Q: What does GGA-PBEsol give for the (11-20) surface of FeCo2Ni (R3m) (7.4 Å film)?
A: The calculated band gap is 0.00 eV.

Task: estimate the HSE result for the (110) surface plane of Ti₃TaCoAl₅ (No. 99) (5.9 Å slab).
Answer: calculated band gap 0.00 eV

Task: estimate the HSE result for ordered PbS₀.₂₅Te₀.₇₅ (No. 123).
Answer: calculated band gap 0.66 eV

Task: estimate the r²SCAN result for Ba2Mg6Si3 (P-62m).
Answer: calculated band gap 0.00 eV

Q: What does HSE give for Zr3S (Cmcm)?
A: The calculated band gap is 0.00 eV.

Q: What does SG4 give for TaNb₂WMo₄ (No. 10)?
A: The calculated band gap is 0.00 eV.

Q: What does WC give for MgCd₃Zn₂Te₆ (No. 8)?
A: The calculated band gap is 0.97 eV.

Task: estimate the HSE result for the (11-20) surface of RbTlS (P3m1) (8.6 Å film).
Answer: calculated band gap 2.31 eV

Task: estimate the HSEsol result for the (100) surface plane of Sc₃Zn₇Ga₂ (No. 12) (8.5 Å slab).
Answer: calculated band gap 0.00 eV

Q: What does r²SCAN give for the (110) surface plane of TiVCrMn (No. 216) (8.2 Å slab)?
A: The calculated band gap is 0.00 eV.

Task: estimate the r²SCAN result for a (110)-oriented film of MgZrZn₂ (thickness of about 9 Å, with substitution of the outermost Mg by Ag).
Answer: calculated band gap 0.00 eV

Task: estimate the HSE result for ordered Zn₀.₅Hg₁.₅GeTe₄ (No. 5).
Answer: calculated band gap 0.78 eV

Task: estimate the AM05 result for the (112̄0) surface plane of ordered Mg₂RhSn₀.₅Ge₀.₅ (No. 187) (11.0 Å slab).
Answer: calculated band gap 0.00 eV

Q: What does HSE give for the (001) surface plane of manganese ditelluride (No. 205) (6.3 Å slab)?
A: The calculated band gap is 0.00 eV.

Task: estimate the r2SCAN+D3(BJ) result for the (100) surface plane of alpha-vanadium(V) oxide (No. 59) (5.3 Å slab).
Answer: calculated band gap 2.74 eV
In the lab, bulk V2O5 (Pmmn) shows a band gap of 2.3 eV.

Q: What does GGA-PBEsol give for Ce₂Cu₂In (No. 127)?
A: The calculated band gap is 0.00 eV.

Q: What does MS-PBEl give for the (110) surface plane of MgCu₂In (No. 225) (11.1 Å slab)?
A: The calculated band gap is 0.00 eV.

Q: What does HSE06+D3(BJ) give for TiGeTe6 (C2/m)?
A: The calculated band gap is 0.55 eV.

Q: What does r²SCAN give for the (112̄0) surface plane of RuCoNi₂ (No. 187) (6.4 Å slab)?
A: The calculated band gap is 0.00 eV.

Q: What does HSE give for Zn₂YIn₃Ge₂N₈ (No. 5)?
A: The calculated band gap is 1.92 eV.

Q: What does HSE give for ordered Sc₀.₅In₀.₂₅Al₀.₂₅N (No. 99)?
A: The calculated band gap is 1.26 eV.

Q: What does HSE give for the (100) surface plane of BaAg₂GeS₄ (No. 23) (10.0 Å slab) (remark: doubtful: a label or description may not fit the structure that was computed)?
A: The calculated band gap is 2.17 eV.
In the lab, bulk BaAg2GeS4 (tetragonal, I-42m) shows a band gap of 2.02 eV.

Q: What does TASK give for the (110) surface of Li2CaBr4 (C2/m) (4.0 Å film)?
A: The calculated band gap is 6.63 eV.

Q: What does HSE give for the (11-20) surface of ScPdSi (P-6m2) (8.4 Å film)?
A: The calculated band gap is 0.00 eV.
Measurements on bulk ScPdSi (Pnma) find a band gap of 0 eV (a metal, no gap).